Simulation summary

[PET-MAD-S 1.6 (machine-learned potential)] CuPt-ordered In2PAs (R3m), (11-20) surface, 8.4 Å film: E_surf = 0.63 J/m^2
[DFT-LDA] cubic diamond (C), (111)-oriented surface, 4.1 Å thick hydrogen-passivated film: calculated energy gap = 3.03 eV [measured: bulk C (diamond, Fd-3m): band gap 5.47 eV]
[r2SCAN meta-GGA] ZrTiS3Se (P3m1, no. 156), Cl_S defect (site 2 of 3), 1-in-12 replacement: electronic DOS in a window of about ±0.4 eV centered on the Fermi energy = 0.404 states/eV per atom
[DFT (PBE)] Pd-Ag compound PdAg2 (C2/m, no. 12), (100)-oriented surface, 12.7 Å thick film: electronic DOS in a window of about ±0.2 eV centered on the Fermi energy = 0.321 states/eV per atom
[rSCAN] rhombohedral B13C2: electronic DOS in a window of about ±0.4 eV centered on the Fermi energy = 0.197 states/eV per atom
[r2SCAN meta-GGA] molybdenum germanide MoGe (P6/mmm, no. 191), (10-10)-oriented surface, 15.6 Å thick film (remark: doubtful: it includes the strain energy of another functional's geometry): E_surf = 1.82 J/m^2
[DFT-LDA] cadmium nickel oxide CdNiO2 (P3m1, no. 156), (11-20)-oriented surface, 9.8 Å thick film: electron work function = 4.84 eV
[revPBE] (010)-oriented δ-CsPbI3 surface, 7.1 Å thick film: IP = 5.67 eV [measured: CsPbI3 (orthorhombic perovskite, Pnma): ionisation energy 6.25 eV (film, UPS with fitted band onset)]
[r2SCAN meta-GGA] lithium tantalum oxide Li5TaO5 (C2/m, no. 12), neutral V_Li defect (site 1 of 3), 33-atom simulation cell: net spin magnetic moment per cell = 1 μ_B, largest local magnetic moment (spin contribution) = 0.132 μ_B
[PET-OMat-S (machine-learned potential)] Sn2S3Se (Imm2, no. 44), As_S defect (site 2 of 3), 1-in-12 replacement: energy of substitution = 1.44 eV
[DFT (PBEsol)] (110)-oriented B2 LiAg surface, 13.2 Å thick film: calculated energy gap = 0.00 eV
[PBE+D3(BJ)] Sb3GaSe4Te2 (Cm): E_form = -0.25 eV per atom